According to rev-vdW-DF2, AlC3Ta4 MAX phase (remark: the same as without the splitting, since it is a metal in rev-vdW-DF2) has a highest phonon frequency as q → 0 including the nonanalytic term of 679 cm-1.
At the PBE level, lakargiite (CaO3Zr) shows an elastic stiffness coefficient c33 of 251 GPa, an elastic stiffness coefficient c44 of 79.3 GPa and an elastic stiffness coefficient c66 of 88.2 GPa.
According to RPBE, CsCl-type BrTl has a formation energy per atom of -0.86 eV atom⁻¹. As measured, it has a formation enthalpy of -41.2 kcal/mol (298 K).
According to revPBE, Al2Mg3O12Si3 garnet has an elastic stiffness coefficient c33 of 253 GPa, an elastic stiffness coefficient c44 of 77.0 GPa and an elastic stiffness coefficient c66 of 77.0 GPa. As measured, Al2Mg3O12Si3 (Ia-3d) has a C44 of 91.6 GPa (garnet, Brillouin scattering).
According to r2SCAN+D4, L21 GaHfNi2 has a volume per atom of 13.6 Å³ per atom. Experiment gives it a volume of 13.81 Å³/atom (diffraction).
According to r2SCAN, orthorhombic barium mercury sulfide (Ba2HgS5) (space group Pnma, no. 62) has a unit-cell edge length a of 12.243 angstrom, a b-axis lattice constant of 8.720 angstrom and a unit cell dimension c of 8.424 angstrom. Experimentally, Ba2HgS5 (Pnma) has a = 12.19, b = 8.677, c = 8.371 Å (293 K, diffraction, on the paper's own axes).
At the revPBE+D3 level, chalcopyrite As2CdGe shows an elastic stiffness coefficient c33 of 76.1 GPa, an elastic stiffness coefficient c44 of 37.8 GPa and an elastic stiffness coefficient c66 of 35.5 GPa. When it is measured, the C33 is 86.6 GPa (single crystal), the C44 is 42.1 GPa (chalcopyrite, single crystal, 290 K, ultrasonic wave velocity) and the C66 is 42.3 GPa (single crystal).
At the PBE level, monoclinic GeS3Sn (space group P21/c, no. 14) shows a formation energy per atom of -0.40 eV atom⁻¹.
According to optB86b-vdW, Eu (space group Im-3m) has a m_spin(Eu) of 7.03 μB. Measurements on Eu (phase not stated) find an ordered moment of 5.9 μB (for Eu, 4.2 K, neutron diffraction).
According to MS2, SmAlO3 (space group Pnma) has a formation energy per atom of -3.41 eV atom⁻¹. In experiments on it, the formation enthalpy is -1790 kJ/mol (perovskite, 298 K).
At the HSEsol level, body-centered cubic Ag3O4P shows a formation energy per atom of -1.17 eV atom⁻¹. As measured, it has a formation enthalpy of -990 kJ/mol (cubic, 298 K).
According to revPBE+D3, cubic calcium boride (CaB6) (space group Pm-3m, no. 221) has an elastic stiffness coefficient c33 of 456 GPa, an elastic stiffness coefficient c44 of 41.5 GPa and an elastic stiffness coefficient c66 of 41.5 GPa.
At the revTPSS level, C15 Ir2La shows a unit-cell edge length a of 7.644 angstrom. Measurements on it find a = 7.688 Å (C15 Cu2Mg type).
At the r2SCANh level, monoclinic KClO3 (space group P21/m) shows a volume per atom of 17.0 Å³ per atom. Measurements on it find a volume of 17.05 Å³/atom (diffraction).
At the HSE06 level, rock-salt MnS (r²SCAN-relaxed geometry) shows a calculated bandgap of 2.88 eV.
According to PBE+D3, alpha-CaF2 has a volume per atom of 13.6 Å³ per atom. Experiment gives it a volume of 13.59 Å³/atom (diffraction).
According to r2SCAN+rVV10, antifluorite Na2Se has an energy required to separate the solid into free neutral atoms of 2.91 eV atom⁻¹. Experiment gives it a cohesive energy of 2.72 eV per atom (heats of formation).
According to B3LYP, CrO2Pd delafossite has a m_spin(Cr) of 2.43 μB. When it is measured, the ordered moment is 2.2 μB (for Cr, at 2 K, by neutron diffraction, on a single crystal).
According to DD-RSH-CAM, monoclinic O11Pr2Te4 (space group C2/c, no. 15) (r²SCAN-relaxed geometry) (remark: 4f levels left out) has a calculated direct band gap of 5.91 eV.
At the LDA level, orthorhombic barium yttrium copper oxide (BaY2CuO5) (space group Pnma, no. 62) shows a static dielectric constant of 21.0. As measured, it has a static permittivity of 9.4 (ceramic, at 12 GHz).
According to B3LYP, orthorhombic I2O6Pd (space group Pbca, no. 61) has a calculated bandgap of 3.36 eV.
According to HSE06, L12 Rh3Ta has a magnetic moment per atom of 0.00 μ_B/atom.
According to LDA, FeSb2O4 (space group P42/mbc) (remark: without LO-TO splitting) has a highest-frequency Γ mode without LO–TO splitting of 637 cm-1. Experimentally, it has a highest zone-centre phonon of 709 cm⁻¹ (polarised Raman).
At the HSE06 level, tetragonal AuCl3Cs perovskite (space group I4/mmm, no. 139) shows a unit-cell edge length a of 7.660 angstrom and a unit cell dimension c of 11.214 angstrom. Experiment gives it a = 7.51, c = 10.89 Å (K7_6).
According to vdW-DF2, BIBO (B3BiO6) has a formation energy per atom of -2.34 eV atom⁻¹.
At the LDA level, plattnerite (O2Pb) shows a volume per atom of 13.8 Å³ per atom. As measured, it has a volume of 13.88 Å³/atom (diffraction).
At the RPBE level, α′-NaO5V2 shows a m_spin(V) of 0.33 μB.
At the rVV10 level, trigonal manganese bromide (MnBr2) (space group P-3m1, no. 164) shows a unit-cell edge length a of 3.872 angstrom and a unit cell dimension c of 6.180 angstrom. Measurements on it find a = 3.873, c = 6.272 Å.
At the vdW-DF2 level, NbCo3 (space group P63mc) shows a unit-cell edge length a of 4.809 angstrom and a unit cell dimension c of 15.826 angstrom.
According to PBE, CrS (space group C2/c) (remark: in its own antiferromagnetic order) has a magnetic moment per atom of 0.00 μ_B/atom.
At the revPBE level, monoclinic P2Se6Sn2 (space group P21/c, no. 14) (remark: it relaxed far from the starting structure) shows a calculated bandgap of 1.47 eV. In experiments on it, the band gap is 1.73 eV (single crystal).
According to r2SCANh, rhombohedral rhenium chloride (ReCl3) (space group R-3m, no. 166) has a calculated bandgap of 1.65 eV.